DFT (LDA) predicts that PbGe$_{6}$Si (space group P3m1) has a volume of 24.1 Å³ per atom.

DFT-PBEsol predicts that TaIrAl (space group I4mm) has an elastic Debye temperature of 378.1 K.

DFT-HSE06 gives BaSnS2 (space group Pm) a computed band gap of 1.26 eV. As measured, BaSnS2 (monoclinic, P21/c) has a band gap of 2.4 eV.

BLYP predicts that ScO$_{2}$ (space group C2/m) (+3% uniaxial strain along [100], other dimensions held) (remark: without LO-TO splitting) has a highest zone-center phonon frequency of 811 cm⁻¹.

DFT-r2SCAN predicts that delafossite CuAlO2 (space group R-3m) (+1% biaxial strain in the (10-10) plane) has a volume of 10.0 Å³ per atom. Measurements on unstrained CuAlO2 (R-3m) find a volume of 10.04 Å³/atom (diffraction).

DFT-r2SCAN gives Sr3N2 (space group P-3m1) a volume of 25.3 Å³ per atom.

DFT-r2SCAN predicts that TaAl$_{2}$Cu (space group P4/mmm) has a density of 8.445 g/cm³, a mean distance to the nearest neighbour of 2.730 Å, a lattice constant a of 3.939 Å, a lattice constant c of 3.782 Å and a mean distance from the Al site to its 12 nearest neighbours of 2.749 Å.

PET-OMat-S (machine-learned potential) predicts that Sn$_{2}$Pb$_{3}$Se$_{2}$Te$_{3}$ (space group R3m) has a lowest optical phonon at the zone centre (negative if imaginary) of 17.14 cm⁻¹.

LDA+U+SOC gives ZnTe (space group P42/mnm) a computed smallest direct gap of 1.148 eV. When ZnTe (F-43m) is measured, the band gap is 2.39 eV (2 K).

DFT-r2SCAN predicts that ScPd$_{4}$AlGa$_{2}$ (space group P4/mmm) has a density of 8.740 g/cm³, a mean distance to the nearest neighbour of 2.672 Å and a mean distance from the Al site to its 8 nearest neighbours of 2.644 Å.

DFT-HSE06 gives Mo$_{3}$Pd (space group Pm$\bar{3}$n) (on the lattice of Nb3Pd) a computed band gap of 0.00 eV.

DFT-HSE06 gives In$_{3}$Ga$_{2}$P$_{4}$As (space group Imm2) a computed smallest direct gap of 1.341 eV.